DFT results

When Cu2Al2S3Se in C2 is calculated with PET-MAD-S 1.6+D3(BJ) (machine-learned potential) (remark: without LO-TO splitting), the highest zone-center phonon is 435 cm-1.
We ran PBEsol on VSi5C6 in P-4m2 (uniaxial strain ε = +0.75% along [001]) and found that its density of states within about 0.4 eV of the Fermi level is 0.206 states/eV per atom, its energy relative to the unstrained cell is 0.444 meV/atom and its uniaxial stress, positive in tension is 2.098 GPa.
We ran SevenNet-0 (machine-learned potential) on CrMnZnAl9 in P-6m2 and found that its elastic constant C44 is 14.18 GPa.
When CsPt2Se3 in R-3m is calculated with PBE, the hole mass (harmonic mean over directions) is 1.127 m_e.
When HfSSe in P3m1 (+1.5% strain along [1-100], no Poisson relaxation) is calculated with PBE+D3(BJ) (remark: without LO-TO splitting), the highest zone-center phonon is 299 cm-1.
In experiments on Ag2S (P21/c), the volume is 18.90 Å³/atom (diffraction). When Ag2S in Cmcm is calculated with RPBE, the volume is 23.0 Å³/atom.
We ran PBE on Co2Al5 in C2/m (biaxial ε∥ = +2.4%, (100) plane) and found that its density of states within about 0.2 eV of the Fermi level is 0.442 states/eV per atom.
We ran RPBE on Ti3Pd3GeSi2 in P-62m and found that its density of states within about 0.2 eV of the Fermi level is 0.515 states/eV per atom.